First-principles data

crystal; symmetry; case; experiment; method; remark; result
Y2ReRu2; Immm; -; -; HSE12; -; calculated energy gap 0.00 eV
S4Sb6Se2Te3; Cm, No. 8; -; -; r²SCAN+D3(BJ); doubtful; directionally averaged hole effective mass (harmonic mean) 0.255 m_0
B4VW; Pmmm, No. 47; under uniaxial strain of -2% in the [100] direction; -; HSE06 hybrid DFT; -; volume 8.1 Å3/atom
RbTlAg2Te2; Pmma; P2/m order with 50% unlike pairs; -; PET-OMAD-S (machine-learned potential); doubtful: a label or description may not fit the structure that was computed; total energy with respect to the P-3m1 configuration with 25% unlike-atom pairs 18.79 meV/atom
ordered In0.75Ga0.25Se; R3m, No. 160; (0001) biaxial strain, ε = -1%; -; evGW0@PBEsol; -; calculated min. direct gap 1.507 eV
ordered Mg0.25Cd0.75Se0.5Te0.5; P3m1, No. 156; -; -; PET-MAD-S 1.6+D3(BJ) (machine-learned potential); -; formation enthalpy -0.76 eV atom⁻¹
fergusonite LaNbO4; -; -; band gap 4.35 eV (monoclinic fergusonite, powder, UV-vis diffuse reflectance); r2SCAN meta-GGA; doubtful: the cell's symmetry or starting geometry may have kept it from a lower structure; calculated min. direct gap 4.730 eV
4H-CGe; P6_3mc, No. 186; -; -; RS-DDH; -; calculated min. direct gap 4.151 eV